DFT-r2SCAN gives BaAu2Ga2 (I4/mmm) an average volume per atom of 23.2 Å^3/atom.

rev-vdW-DF2 predicts that tetragonal CdAgZr₂ (P4/mmm) has an average volume per atom of 20.3 Å^3/atom.

rev-vdW-DF2 predicts that C49 hafnium digermanide (under uniaxial strain of +2% in the [001] direction) has an average volume per atom of 18.5 Å^3/atom. As measured, unstrained HfGe2 (Cmcm) has a volume of 18.03 Å³/atom (diffraction).

r²SCAN+D3(BJ)-ATM predicts that SrPtCuZn (R3m) has an average volume per atom of 21.1 Å^3/atom.

optPBE-vdW predicts that tetragonal RuLaBN (P4/nmm) has an average volume per atom of 14.2 Å^3/atom.

DFT-PBEsol predicts that hexagonal diamond elemental silicon has an average volume per atom of 20.0 Å^3/atom. Experiment gives Si (Fd-3m) a volume of 20.02 Å³/atom (diffraction).

DFT-r2SCAN predicts that rhombohedral indium metal (R-3m) has an average volume per atom of 26.3 Å^3/atom. Experimentally, In (I4/mmm) has a volume of 25.49 Å³/atom (diffraction).

DFT-PBEsol predicts that cubic TaAlPb₂O₆ (Fm-3m) has an average volume per atom of 12.0 Å^3/atom.